DFT results

[r2SCAN+D4] BiCl3 [P-31c]: minimum splitting between the top two valence bands near the VBM = 0.50 eV, lowest hole effective mass in any crystal direction = 0.60 m₀, mh* along the heaviest direction = 0.66 m₀, splitting between the top two valence bands at the VBM = 0.72 eV, mean effective mass m* of the heavier charge carrier = 0.62 m₀, average effective mass m* of the heavier charge carrier relative to that of the lighter one = 1.06
[r2SCAN+D4] Cd3Se2Br2 [Pmc21, no. 26]: minimum splitting between the top two valence bands near the VBM = 0.05 eV, lowest hole effective mass in any crystal direction = 0.34 m₀, splitting between the top two valence bands at the VBM = 0.13 eV, mean in-plane effective mass of holes mh* = 0.55 m₀
[r2SCAN+U+rVV10] TlCrO3 [R3c, no. 161]: minimum splitting between the top two valence bands near the VBM = 0.10 eV, lowest hole effective mass in any crystal direction = 3.15 m₀, mh* along the heaviest direction = 3.62 m₀, splitting between the top two valence bands at the VBM = 0.23 eV
[r2SCAN+U] CdNiO2 [R-3m, no. 166]: minimum splitting between the top two valence bands near the VBM = 0.00 eV, lowest hole effective mass in any crystal direction = 1.38 m₀, mh* along the heaviest direction = 9.91 m₀, splitting between the top two valence bands at the VBM = 0.00 eV
[r2SCAN+D4] iodine bromide [Cmcm, no. 63]: minimum splitting between the top two valence bands near the VBM = 0.64 eV, lowest hole effective mass in any crystal direction = 0.66 m₀, mh* along the heaviest direction = 9.32 m₀, splitting between the top two valence bands at the VBM = 0.88 eV, energy separation between the CBM and the opposite-spin conduction band edge = 0.00 eV, magnitude of the exchange splitting of the valence band edge = 0.00 eV
[r2SCAN+D4] AgCuI2 [P-4m2, no. 115]: minimum splitting between the top two valence bands near the VBM = 0.00 eV, lowest hole effective mass in any crystal direction = 0.88 m₀, mh* along the heaviest direction = 0.97 m₀, splitting between the top two valence bands at the VBM = 0.00 eV, max(me*, mh*) over all directions = 0.97 m₀, max(m*_DOS,e, m*_DOS,h) = 1.84 m₀
[r2SCAN+D4] tetragonal bismuthyl iodide: minimum splitting between the top two valence bands near the VBM = 0.00 eV, lowest hole effective mass in any crystal direction = 0.51 m₀, mh* along the heaviest direction = 10.54 m₀, splitting between the top two valence bands at the VBM = 0.13 eV, electron effective mass averaged in the layer plane = 0.21 m₀
[r2SCAN+D4] CuHS [P21, no. 4]: minimum splitting between the top two valence bands near the VBM = 0.73 eV, lowest hole effective mass in any crystal direction = 0.70 m₀, mh* along the heaviest direction = 4.36 m₀, splitting between the top two valence bands at the VBM = 0.76 eV, electron effective mass averaged in the layer plane = 0.42 m₀
[r2SCAN+D4] ZrGeTe4 [Cmc21, no. 36]: minimum splitting between the top two valence bands near the VBM = 0.14 eV, lowest hole effective mass in any crystal direction = 0.32 m₀, mh* along the heaviest direction = 0.86 m₀, splitting between the top two valence bands at the VBM = 0.24 eV, mean effective mass m* of the heavier charge carrier = 0.51 m₀, contrast between the preferred directions of electrons and holes = 3.6
[r2SCAN+U] rhombohedral lanthanum nickel manganese oxide [R-3, no. 148]: minimum splitting between the top two valence bands near the VBM = 0.02 eV, lowest hole effective mass in any crystal direction = 0.92 m₀, mh* along the heaviest direction = 0.95 m₀, splitting between the top two valence bands at the VBM = 0.09 eV
[r2SCAN+D4] rhombohedral arsenic(III) telluride: minimum splitting between the top two valence bands near the VBM = 0.22 eV, lowest hole effective mass in any crystal direction = 0.25 m₀, mh* along the heaviest direction = 0.31 m₀, splitting between the top two valence bands at the VBM = 0.57 eV, mean effective mass m* of the heavier charge carrier = 0.29 m₀ [lab value: As2Te3 (monoclinic, P21/c): hole mass = 0.5 m_e (density-of-states)]
[r2SCAN+D4] GaTeI [Pnma, no. 62]: minimum splitting between the top two valence bands near the VBM = 0.00 eV, lowest hole effective mass in any crystal direction = 0.37 m₀, mh* along the heaviest direction = 47.35 m₀, splitting between the top two valence bands at the VBM = 0.03 eV, electron effective mass averaged in the layer plane = 0.31 m₀
[r2SCAN+D4] CuScS2 [P3m1, no. 156]: minimum splitting between the top two valence bands near the VBM = 0.00 eV, lowest hole effective mass in any crystal direction = 0.73 m₀, mh* along the heaviest direction = 0.88 m₀, splitting between the top two valence bands at the VBM = 0.00 eV, electron DOS effective mass m*_DOS (limited) = 2.17 m₀
[r2SCAN+D4] hafnium(IV) selenide [R-3m, no. 166]: minimum splitting between the top two valence bands near the VBM = 0.00 eV, lowest hole effective mass in any crystal direction = 0.25 m₀, mh* along the heaviest direction = 4.10 m₀, splitting between the top two valence bands at the VBM = 0.00 eV, electron effective mass averaged in the layer plane = 0.35 m₀
[r2SCAN+D4] SbAsOSe2 [P21/c, no. 14]: minimum splitting between the top two valence bands near the VBM = 0.00 eV, lowest hole effective mass in any crystal direction = 0.67 m₀, mh* along the heaviest direction = 2.60 m₀, splitting between the top two valence bands at the VBM = 0.04 eV, mean in-plane effective mass of holes mh* = 0.70 m₀, energy separation between the CBM and the opposite-spin conduction band edge = 0.00 eV
[r2SCAN+D4] CdSb2S4 [C2/m, no. 12]: minimum splitting between the top two valence bands near the VBM = 0.15 eV, lowest hole effective mass in any crystal direction = 0.61 m₀, mh* along the heaviest direction = 4.38 m₀, splitting between the top two valence bands at the VBM = 0.41 eV
[r2SCAN+D4] 2H-molybdenum(IV) selenide [P63/mmc, no. 194]: minimum splitting between the top two valence bands near the VBM = 0.29 eV, lowest hole effective mass in any crystal direction = 0.91 m₀, mh* along the heaviest direction = 1.34 m₀, splitting between the top two valence bands at the VBM = 0.70 eV, mean in-plane effective mass of holes mh* = 1.34 m₀ [lab value: MoSe2 (P63/mmc): hole mass = 0.6 m_e (monolayer, 80 K, micro-ARPES)]
[r2SCAN+D4] LiBiS2 [Fd-3m, no. 227]: minimum splitting between the top two valence bands near the VBM = 0.00 eV, lowest hole effective mass in any crystal direction = 1.49 m₀, mh* along the heaviest direction = 1.49 m₀, splitting between the top two valence bands at the VBM = 0.56 eV, max(me*, mh*) over all directions = 1.49 m₀
[r2SCAN+D4] HfGeTe4 [Cmc21, no. 36]: minimum splitting between the top two valence bands near the VBM = 0.19 eV, lowest hole effective mass in any crystal direction = 0.30 m₀, mh* along the heaviest direction = 0.90 m₀, splitting between the top two valence bands at the VBM = 0.29 eV, maximum-to-minimum intralayer mh* ratio = 3.0, lightest in-plane hole effective mass = 0.30 m₀
[r2SCAN+D4] LuHS [P63/mmc, no. 194]: minimum splitting between the top two valence bands near the VBM = 1.19 eV, lowest hole effective mass in any crystal direction = 0.17 m₀, mh* along the heaviest direction = 1.81 m₀, splitting between the top two valence bands at the VBM = 1.40 eV
[r2SCAN+D4] Cu4SI2 [C2, no. 5]: minimum splitting between the top two valence bands near the VBM = 0.42 eV, lowest hole effective mass in any crystal direction = 0.34 m₀, mh* along the heaviest direction = 6.81 m₀, splitting between the top two valence bands at the VBM = 0.53 eV, electron effective mass averaged in the layer plane = 0.33 m₀
[r2SCAN+D4] GeIBr [Pmmn, no. 59]: minimum splitting between the top two valence bands near the VBM = 0.00 eV, lowest hole effective mass in any crystal direction = 0.17 m₀, mh* along the heaviest direction = 1.39 m₀, splitting between the top two valence bands at the VBM = 0.17 eV, mean in-plane effective mass of holes mh* = 0.28 m₀
[r2SCAN+D4] gallium(II) selenide [P-3m1, no. 164]: minimum splitting between the top two valence bands near the VBM = 1.33 eV, lowest hole effective mass in any crystal direction = 0.15 m₀, mh* along the heaviest direction = 1.58 m₀, splitting between the top two valence bands at the VBM = 1.42 eV, energy separation between the CBM and the opposite-spin conduction band edge = 0.00 eV, magnitude of the exchange splitting of the valence band edge = 0.00 eV [lab value: GaSe (phase not stated): hole mass = 0.5 m_e (density-of-states, approximate value, p-type, Hall constant)]
[r2SCAN+D4] zinc hexathiohypodiphosphate [C2/m, no. 12]: minimum splitting between the top two valence bands near the VBM = 0.41 eV, lowest hole effective mass in any crystal direction = 0.53 m₀, mh* along the heaviest direction = 6.24 m₀, splitting between the top two valence bands at the VBM = 0.75 eV, mean in-plane effective mass of holes mh* = 0.53 m₀, energy separation between the CBM and the opposite-spin conduction band edge = 0.00 eV